Computed values

Compound	Symmetry	Case	Theory	Remark	Result	lab value
InRhPdZn	F$\bar{4}$3m	-	hybrid DFT (HSE06)	-	lowest Γ-point phonon frequency excluding acoustic modes (imaginary reported as negative) 136.7 cm-1	-
Mg$_2$Hg$_2$TeSe$_3$	Cm	-	DFT (PBEsol)	-	VRH shear modulus G 13.83 GPa; Hill-averaged Young's modulus 37.64 GPa; ω$_{max}$(Γ) of the simulation cell 284.4 cm-1; mixing energy relative to MgHgSe$_2$ and MgHgTe$_2$ in the Cm structure 9.006 meV atom⁻¹; Poisson's ratio ν$_H$ in the Hill approximation 0.361; polycrystalline longitudinal sound velocity 3.299 km s⁻¹	-
Pt$_2$CuAl	P4mm	-	PET-MAD-S 1.6 (machine-learned potential)	-	formation energy from the elements -0.50 eV per atom	-
MgHgZnSe3	P3m1	-1% biaxial strain in the (11-20) plane	hybrid DFT (HSE06)	-	calculated band-gap energy 1.19 eV	-
Nb$_4$CN	Cmmm	same cell size and shape as Hf$_4$CN	LDA (VWN)	-	density of states N(E) averaged over approximately E$_F$ ± 0.2 eV 0.774 states/eV per atom	-
GeSi$_2$	P$\bar{3}$m1	-	WC	-	volume 21.0 Å3/atom	-
Pt2Rb3KH4	P-4m2, #115	-2.4% strain applied along the [100] axis	AM05	-	calculated direct band gap 1.865 eV	-
Sr2ZnO3	Immm	-	DFT (PBEsol)	doubtful: two programs disagree under PBEsol	m$_h$* (harmonic average over directions) 1.289 mₑ	-
full-Heusler VRu$_2$Si	-	-	r2SCAN+SOC	not the ground state	net spin moment 0.25 μB per atom	-
GaAl$_2$As$_2$Sb	I$\bar{4}$m2	6 GPa	DFT (r2SCAN)	-	volume 23.1 Å3/atom	-
GeSiC$_2$	P$\bar{4}$m2	4 GPa	DFT (r2SCAN)	-	volume 10.9 Å3/atom	-
Y3Al2InN6	C2/m	-	DFT (r2SCAN)	-	calculated density 5.716 g/cm³; average distance from each atom to its closest neighbor 2.144 angstrom; lattice parameter a 10.30 angstrom; b-axis lattice constant 4.720 angstrom; lattice parameter c 6.515 angstrom; interaxial angle β in the conventional cell 107.6 deg	-
Sn$_6$Si$_3$Ge	R3m	6 GPa	N12	-	volume 26.1 Å3/atom	-
Sr$_9$Te$_2$Se	C2/m	same cell size and shape as Ba$_9$Te$_2$Se	AM05	-	density of states N(E) averaged over approximately E$_F$ ± 0.4 eV 1.022 states/eV per atom	-
CdZnS$_2$	R3m	[0001] axis strained uniaxially by -2.4%	DFT (r2SCAN)	-	calculated direct band gap 1.899 eV	-
Ag$_2$Se	P$\bar{3}$m1	-	hybrid DFT (HSE06)	-	volume 21.0 Å3/atom	Ag2Se (P212121): volume 19.86 Å³/atom (290 K, diffraction)
Li2Zn2AsP	Cm	+1.2% uniaxial strain along [100]	r2SCANh	-	calculated band-gap energy 1.91 eV	-
Ga$_4$BSb$_5$	Imm2	-	PET-OMAD-S (machine-learned potential)	-	volume 26.0 Å3/atom	-
TiNbAlC	P$\bar{6}$m2	-	PET-OMAD-S (machine-learned potential)	-	compression modulus 146 GPa	TiNbAlC (alloy, P63/mmc): bulk modulus 183 GPa (synchrotron XRD in diamond anvil cell)
NbTi$_2$Mo	Fm$\bar{3}$m	-	rev-vdW-DF2	-	compression modulus 161 GPa	-
TiV$_2$SiC$_4$	Pmm2	-	r2SCAN+rVV10	-	density of states N(E) averaged over approximately E$_F$ ± 0.4 eV 0.434 states/eV per atom; mixing energy relative to TiSi$_3$C$_4$ and TiV$_3$C$_4$ in the Pmm2 structure 78.48 meV atom⁻¹	-
Ti4Ru3Al	Pmmm	-	DFT (PBEsol)	-	lowest Γ-point phonon frequency excluding acoustic modes (imaginary reported as negative) 94.77 cm-1; electron-phonon coupling strength λ 0.221; electron mean free path at 300 K 8.190 nm	-
Pb$_2$HfSnO$_6$	Imm2	-	DFT (r2SCAN)	-	calculated density 8.923 g/cm³; average distance from each atom to its closest neighbor 2.120 angstrom; lattice parameter a 5.478 angstrom; b-axis lattice constant 5.486 angstrom; lattice parameter c 10.00 angstrom; mean distance between the tin site and the 6 closest atoms 2.084 angstrom	-
NbV3O10	Pm	-	MACE-MPA-0+D3(BJ) (machine-learned potential)	doubtful: the cell and its end members may not have kept one structure	mixing energy relative to V$_2$O$_5$ and Nb$_2$O$_5$ in the Pmmn structure 9.392 meV atom⁻¹	-